We ran PBE on TiNb2Ga (P42/mmc) and found that its shear modulus G is 50 GPa and its Young's modulus E is 134 GPa. When NdSn4Sb4 (R-3m) is calculated with PBEsol, the atomic volume is 29 Å^3/atom. We ran r²SCAN+rVV10 on NiCO3 (R-3c) and found that its atomic volume is 9 Å^3/atom. In the lab, NiCO3 (R-3c) shows a volume of 8.98 Å³/atom (diffraction). We ran r2SCAN on SrZrN₂ (strontium zirconium nitride) (R3̄m, rhombohedral) and found that its atomic volume is 15 Å^3/atom. When Sr2CrMoO6 (I4/m) (double counting: following, kelvin: 600) is calculated with PBEsol+DMFT at 600 K, the magnetic-ion contribution to the states at the poorer edge of that gap is 0.0 %. When Li₂Yb₈O₉ (lithium ytterbium oxide) (R3̄m, rhombohedral) is calculated with HSE06, the calculated Eg is 0.7 eV. We ran HSE06 with spin-orbit coupling on RaCd₂As₂ (radium cadmium arsenide) (I4/mmm, tetragonal) and found that its ΔEg (smallest vertical gap minus band gap, HSE06 with SOC) is 0.00 eV and its spin–orbit lowering of the HSE06 gap Eg is 0.05 eV. When Rb₂MnF₅ (rubidium manganese fluoride) (Cmc2₁, orthorhombic) is calculated with r²SCAN+U+rVV10, the atomic volume is 18 Å^3/atom. When FeCr₂S₄ (iron chromium sulfide) (P3̄m1, trigonal) is calculated with r2SCAN, the maximum on-site magnetic moment is 3.27 μB, the spontaneous magnetization is 0.19 T and the modulus of the electron spin polarization P(EF) is 100 %. Experiment gives FeCr2S4 (Fd-3m) an ordered moment of 4.2 μB (powder, for Fe, neutron diffraction). Experiment gives FeCr2S4 (Fd-3m) a net moment of 0.269 μB/atom (at 4.2 K, by magnetometry, on a single crystal). When PbF3 (P1) is calculated with r2SCAN, the mass density is 7.42 g/cm^3 and the cohesive energy is 3.65 eV/atom. We ran PBE on CaSnF6 (Fm-3m) and found that its formation energy per atom is -3.1 eV/atom. When As₃Co₂Sb (P1̄, triclinic) is calculated with PBE, the atomic volume is 17 Å^3/atom. When Cl₃GeH (Pnma, orthorhombic) is calculated with r²SCAN+D4, the atomic volume is 25 Å^3/atom. We ran r2SCAN on intermetallic NbRh₃ (Pm3̄m, cubic) and found that its formation energy per atom is -0.6 eV/atom. When Mn2Ni4GaGe (P4/mmm) is calculated with r2SCAN, the magnetic moment is 1.2 μB/atom. We ran r²SCAN+rVV10 on Cu₃S₅Se (P2/m, monoclinic) and found that its atomic volume is 17 Å^3/atom.